r²SCAN predicts that tetragonal sodium lithium aluminum selenide (NaLiAl2Se4) (space group I-4) has an average volume per atom of 25 Å^3/atom.
LDA gives tetragonal indium gallium arsenide (In3GaAs4) (space group P-4m2) an average volume per atom of 27 Å^3/atom.
SCAN predicts that δ-Ni2Al3 (space group P-3m1) has an average volume per atom of 13 Å^3/atom.
B3LYP predicts that monoclinic strontium scandium indium oxide (Sr2Sc3InO8) (space group Cm) (+2.25% biaxial strain in the (100) plane) has an average volume per atom of 13 Å^3/atom.
r²SCAN gives Li2NaTaS4 (space group P-42m) (+3% biaxial strain in the (001) plane) an average volume per atom of 34 Å^3/atom.
WC predicts that hcp Ga has an average volume per atom of 18 Å^3/atom. As measured, Ga (Cmcm) has a volume of 18.63 Å³/atom (220 K, diffraction).
PBEsol predicts that L12 FePt3 (space group Pm-3m) (+1.6% biaxial strain in the (001) plane) (remark: not the ground state) has an average volume per atom of 15 Å^3/atom. Experimentally, unstrained FePt3 (Pm-3m) has a volume of 14.42 Å³/atom (diffraction).
HSE06 gives CsSnFBr2 (space group P21/m) (at 3 GPa) an average volume per atom of 28 Å^3/atom.
PBEsol gives monoclinic Sc-Ti-V-Ni compound Sc4TiVNi6 (space group C2/m) (at 10 GPa) an average volume per atom of 14 Å^3/atom.
HSE06 gives rhombohedral scandium yttrium nitride (Sc5Y3N8) (space group R-3m) an average volume per atom of 12 Å^3/atom.
MS-B86bl gives tetragonal Ta-Ru-In compound TaRu3In2 (space group P4/mmm) an average volume per atom of 16 Å^3/atom.
OFR2 gives orthorhombic gold indium antimonide (AuInSb2) (space group Pmm2) an average volume per atom of 24 Å^3/atom.
revTPSS predicts that TiPt3 (space group I4/mmm) has an average volume per atom of 15 Å^3/atom. Experiment gives TiPt3 (P-3m1) a volume of 14.61 Å³/atom (diffraction).
rVV10 gives Ti4Ta4Se3S (space group I4mm) an average volume per atom of 19 Å^3/atom.
HSE06 predicts that hexagonal gallium nitride (Ga2N) (space group P6_3mc) has an average volume per atom of 12 Å^3/atom.
r²SCAN gives rhombohedral Pb7S5Se2 (space group R3m) an average volume per atom of 30 Å^3/atom.